DFT results

With HSE06+D3(BJ), we obtain for C3H12AlN (R3m) a theoretical smallest direct gap of 6.832 eV.
With HSE12, we obtain for Pb2SrCaTe4 (P2/m) a theoretical smallest direct gap of 2.268 eV.
Calculations on Mg3CdZn2Te6 (Cm) with DSH yield a theoretical smallest direct gap of 2.809 eV.
Calculations on Zn5Hg2Se7 (R3m) with HSE06 yield a theoretical smallest direct gap of 1.053 eV.
Calculations on X2-Sc2SiO5 (C2/c) (+1.5% biaxial strain in the (001) plane, other dimensions held) with DD-r2SCANH yield a theoretical smallest direct gap of 7.421 eV.
Calculations on Rb2VSeCl5 (I4mm) with vdW-DF3-opt1 yield a theoretical smallest direct gap of 0.554 eV.
Calculations on Pb4SnS3Se2 (I4/mmm) (-2% uniaxial strain along [110]) with HSE06 yield a theoretical smallest direct gap of 0.398 eV, an energy relative to the unstrained cell of 4.953 meV/atom and a uniaxial stress, positive in tension of -2.963 GPa.
With PBE0, we obtain for YZnPS (R-3m) a theoretical smallest direct gap of 2.719 eV.
With HSE06, we obtain for Li2BaSiO4 (I-42m) (lattice parameters set to Li2BaGeO4 values) a theoretical smallest direct gap of 6.283 eV and a hole mass (harmonic mean over directions) of 1.306 m_e.
Calculations on Na2RbAsF6 (Fm-3m) with GW (G₀W₀@PBEsol) yield a theoretical smallest direct gap of 5.439 eV and a median energy of the optical transitions of 11.63 eV.
Calculations on Hg3AsI3 (Pm) with LDA yield a theoretical smallest direct gap of 0.156 eV.
Calculations on MgZn2O3 (magnesium zinc oxide) (P3m1) (uniaxially strained by -1.2% along [11-20]) with evGW0@r2SCAN yield a theoretical smallest direct gap of 3.437 eV. Experiment gives MgZn2O3 (alloy, P63mc) a band gap of 3.99 eV (film, optical transmission).
With GW (G₀W₀@HSE06), we obtain for ZrPt2Se6 (zirconium platinum selenide) (C2/m) a theoretical smallest direct gap of 1.341 eV.
With HSE06, we obtain for ScIn3S6 (scandium indium sulfide) (R-3) (-1% (10-10) biaxial strain) a theoretical smallest direct gap of 2.301 eV.
With HSE06, we obtain for LiYTi2O6 (lithium yttrium titanium oxide) (R3) (+1% [11-20] uniaxial strain, lateral dimensions fixed) a theoretical smallest direct gap of 4.850 eV, an energy relative to the unstrained cell of 0.632 meV/atom and a uniaxial stress, positive in tension of 2.678 GPa.
With HSE06, we obtain for CsLaTe2 (cesium lanthanum telluride) (P6_3/mmc) a theoretical smallest direct gap of 2.721 eV.